Calculated properties

formula & symmetry & case & functional & remark & result & experiment \\
\hline
CuAuSn8 & C222 & - & GGA-PBE & doubtful & density of states within about 0.2 eV of the Fermi level 0.457 states/eV per atom & - \\
SnSi$_{3}$C$_{2}$Ge$_{2}$ & P3m1 & +2% isotropic strain within the (0001) plane & PET-MAD-S 1.6 (machine-learned potential) & - & volume 17 Å³/atom & - \\
WZ InP & - & - & r²SCAN & - & lattice constant a 4.167 Å; lattice constant c 6.841 Å; density 4.706 g/cm³; mean distance to the nearest neighbour 2.554 Å & InP (P63mc): a = 4.142, c = 6.801 Å (nanostructure, X-ray diffraction); InP (cubic -43m, F-43m): density = 4787 kg/m³ \\
GeC & P6$_{3}$mc & with the lattice vectors of SiC & PBE0 & - & calculated smallest direct gap 5.716 eV & - \\
Mg$_{3}$CdS$_{3}$Te & P3m1 & - & GGA-PBEsol & without LO-TO splitting & highest zone-center phonon frequency 372 cm-1 & - \\
PbSnS$_{2}$ & P4/mmm & shear strain of +3% between the [110] and [001] directions & GGA-PBEsol & - & mean distance to the nearest neighbour 2.913 Å; shortest distance from Pb to its first shell of neighbours 2.913 Å; longest distance from Pb to its first shell of neighbours 2.914 Å & - \\
BiSc2InN4 & P4/mmm & +2% biaxial strain in the (001) plane & GGA-PBEsol & - & strain normal to the (001) plane -1.309 % & - \\
InBN$_{2}$ & P$\bar{4}$m2 & uniaxial ε_[110] = +1.5%, ε$_{⊥}$ = 0 & GW (G0W0 from PBE) & - & calculated smallest direct gap 1.289 eV & - \\
CoRuSi$_{2}$ & P2$_{1}$ & -2% isotropic strain within the (001) plane & GGA-PBEsol & - & volume 12 Å³/atom & - \\
Pb$_{2}$SSe & - & free-standing 2D crystal, ε$_{xx}$ = +4%, other strain components zero, x ∥ shortest lattice vector & LDA & doubtful & ionization energy 4.7 eV & - \\
Al$_{4}$P$_{3}$As & R3m & uniaxial strain ε = -1% along [1$\bar{1}$00] & GGA-PBE & - & mean transverse strain 0.251 % & - \\
TaSi3C2Ge2 & Cm & - & GFN1-xTB (tight binding) & doubtful: it relaxed to a cell whose proportions differ from the given one's by over 8% & density of states within about 0.2 eV of the Fermi level 0.410 states/eV per atom; shear modulus (Hill average) 48.88 GPa; Young's modulus (Hill average) 127.5 GPa; Poisson's ratio (Hill average) 0.304; longitudinal speed of sound in a polycrystal 5.349 km/s; transverse speed of sound in a polycrystal 2.836 km/s & - \\
NiPd$_{2}$PtSi$_{4}$ & P4mm & - & PW91 & doubtful: it includes the strain energy of another functional's geometry & formation energy -0.4 eV/atom & - \\
Pd$_{2}$CaAs$_{2}$ & I4/mmm & - & GGA-PBEsol & - & density of states within about 0.2 eV of the Fermi level 0.385 states/eV per atom & - \\
In$_{2}$CdSe$_{4}$ & I$\bar{4}$2m & (001) plane strained biaxially by +2.4%, remaining dimensions unchanged & MACE-MPA-0 (machine-learned potential) & - & energy relative to the unstrained cell 6.559 meV/atom; mean in-plane stress, positive in tension 1.365 GPa & - \\
In$_2$GaAlN$_4$ & #6 & +2% uniaxial deformation along [010] & LDA & - & volume 13 Å³/atom & - \\
AlRuLa$_{2}$O$_{6}$ & P4/mmm & - & GGA-PBE & - & formation energy -2.6 eV/atom & - \\
CuCaO$_{2}$ & P4/mmm & - & GGA-PBE & - & lattice constant a 3.877 Å; lattice constant c 3.203 Å; density 4.677 g/cm³; mean distance to the nearest neighbour 2.083 Å & a = 3.853, c = 3.177 Å (powder) \\
Cr$_{2}$MgO$_{4}$ & I4$_{1}$/amd & - & PET-OMat-S (machine-learned potential) & doubtful & volume 11 Å³/atom & volume = 10.31 Å³/atom (diffraction) \\
t-ZrO$_{2}$ & - & - & PET-OMat-S+D3(BJ) (machine-learned potential) & without LO-TO splitting & highest zone-center phonon frequency 635 cm-1 & highest zone-centre phonon = 648 cm⁻¹ (tetragonal, powder, Raman spectroscopy) \\
TiZr$_{2}$Pb$_{3}$O$_{9}$ & Pm & - & MACE-MPA-0 (machine-learned potential) & without LO-TO splitting & highest zone-center phonon frequency 714 cm-1 & - \\
GaSBr & - & sheet, +0.5% biaxial strain in its plane & PET-MAD-S 1.6 (machine-learned potential) & without LO-TO splitting & highest zone-center phonon frequency 370 cm-1 & - \\
TiWSSe$_{3}$ & P3m1 & -3% isotropic strain within the (0001) plane & GFN1-xTB (tight binding) & - & volume 17 Å³/atom & - \\
GaAl2BN4 & Cm & - & HSE06@PBE & - & calculated band gap 4.4 eV & - \\
TaScO$_{4}$ & P2$_{1}$ & - & LDA & doubtful & hole mass (harmonic mean over directions) 2.916 m_e & - \\
TaWS$_{2}$Se$_{2}$ & P3m1 & - & rev-vdW-DF2 & - & density 8.146 g/cm³; mean distance to the nearest neighbour 2.490 Å; lattice constant a 3.310 Å; lattice constant c 12.61 Å; mean distance from the Ta site to its 6 nearest neighbours 2.525 Å & - \\
BiMnO$_{4}$ & Cmcm & - & LDA & - & volume 11 Å³/atom & - \\
SnGeO$_{4}$ & Cmmm & - & GGA-PBE & - & volume 11 Å³/atom & - \\
SnGaAg$_{6}$ & Pmm2 & - & GGA-PBEsol & - & formation energy 0.0 eV/atom & - \\
Pt$_{2}$Sn$_{2}$S$_{7}$Se & Cm & uniaxial strain ε = -3% along [100] & SevenNet-l3i5+D3(BJ) (machine-learned potential) & - & energy relative to the unstrained cell 1.748 meV/atom; uniaxial stress, positive in tension -0.929 GPa & - \\
SnCuO$_{2}$ & P4mm & uniaxial strain ε = +3% along [100] & PBE+D3(BJ) & - & lattice constant c 3.950 Å; density 5.932 g/cm³; mean distance to the nearest neighbour 2.036 Å; shortest distance from Sn to its first shell of neighbours 2.252 Å; longest distance from Sn to its first shell of neighbours 2.283 Å; mean transverse strain -1.653 % & - \\
W$_{3}$Ta$_{2}$ & C2/m & - & GGA-PBEsol & - & density of states within about 0.2 eV of the Fermi level 0.521 states/eV per atom & - \\